DFT results

We ran AM05 on RbCd2BO3Br2 in R32 and found that its average volume per atom is 27.7 Å³/atom. When TiNiCuAl in F-43m (at 8 GPa) is calculated with DFT-HSE06 (remark: without LO-TO splitting), the ω_max(Γ) is 335 1/cm. When YSc3In2N6 in P3m1 is calculated with evGW0@PBEsol, the calculated band gap Eg is 1.57 eV. We ran DFT-PBEsol on aluminum diboride (AlB₂) in P6/mmm, No. 191 and found that its room-temperature resistivity is 3.6 μΩ·cm. We ran SevenNet-l3i5+D3(BJ) (machine-learned potential) on CaLa₂O₄ in Fd-3m, No. 227 and found that its compression modulus is 95 GPa. We ran DFT-HSE06 on MgHg₂ZnTe₄ in I-42m, No. 121 and found that its average volume per atom is 33.3 Å³/atom. We ran WC on ScLaYAg in P4mm, No. 99 (remark: doubtful) and found that its ⟨vF⟩ is 2.604 10⁵ m/s. We ran SevenNet-l3i5 (machine-learned potential) on ScMnPt₂ in I4/mmm, No. 139 and found that its minimum optical phonon frequency ω_min at the Γ point (imaginary modes negative) is 86.86 1/cm. When TaRuNiCu in Pmmm is calculated with HISS, the density of states N(E) averaged over approximately EF ± 0.2 eV is 0.131 states/eV per atom. We ran MACE-MPA-0 (machine-learned potential) on WNi₂ in P6/mmm, No. 191 (remark: without LO-TO splitting) and found that its ω_max(Γ) is 281 1/cm. We ran PET-MAD-S 1.6+D3(BJ) (machine-learned potential) on MgCdZn₂Te₄ in P-42m, No. 111 and found that its average volume per atom is 30.7 Å³/atom. When cubic perovskite BaMoO₃ (-1% axial strain in the [001] direction) is calculated with DFT-HSE06, the density of states N(E) averaged over approximately EF ± 0.2 eV is 0.319 states/eV per atom, the strain energy is 0.433 meV/atom and the σ (uniaxial, tension positive) is -1.267 GPa. We ran DFT-PBEsol on Ba₂CdC₃N₆ in C2/m, No. 12 and found that its electron effective mass m* is 0.71 mₑ. We ran PET-OMat-S (machine-learned potential) on Nb₂WVC₄ in Cm, No. 8 (remark: without LO-TO splitting) and found that its ω_max(Γ) is 671 1/cm. When SnSiGe2 in Fmm2 is calculated with DFT-PBEsol, the average volume per atom is 26.2 Å³/atom. We ran rev-vdW-DF2 on Sc2GeSe in R-3m and found that its calculated band gap Eg is 0.00 eV. When SnCd₄Se₂Te₃ in R3m, No. 160 is calculated with AM05, the density of states N(E) averaged over approximately EF ± 0.2 eV is 0.137 states/eV per atom. When Pb₇C₃ in Imm2, No. 44 is calculated with DFT-PBEsol (remark: without LO-TO splitting), the ω_max(Γ) is 509 1/cm. When stannite Ag₂CoSnS₄ is calculated with PBEsol+DMFT (remark: not the ground state), the highest long-lived on-site d-electron moment in the paramagnetic (PM) phase is 2.800 μB and the largest equal-time local magnetic moment of any d shell is 2.850 μB. We ran DFT-HSE06 on Mg₂PN₃ in Cmc2₁, No. 36 (under biaxial strain of +2% in the (100) plane, other dimensions fixed) and found that its calculated band gap Eg is 4.75 eV. Experiment gives unstrained Mg2PN3 (Cmc21) a band gap of 5.0 eV (powder, diffuse reflectance). We ran HSE03 on Nb4Rh4Sn3Sb in P-43m (+0.5% biaxial strain in the (111) plane) and found that its calculated band gap Eg is 0.00 eV. When CdAl4P4Te in R3m is calculated with DFT (LDA), the ΔHf is -0.49 eV/atom. We ran MN15-L on SrSnS₂ in Cm, No. 8 and found that its direction-averaged hole mass mh (harmonic mean) is 0.148 mₑ. We ran PET-OMat-S (machine-learned potential) on BaPbSe₂ in P4/mmm, No. 123 and found that its single-crystal elastic constant C44 is 13.45 GPa, its Hill-averaged Poisson ratio is 0.266, its longitudinal sound velocity vl (polycrystalline) is 3.305 km/s, its transverse wave speed cT in a polycrystalline solid is 1.866 km/s and its elastic-constant Debye temperature TD is 191.0 K.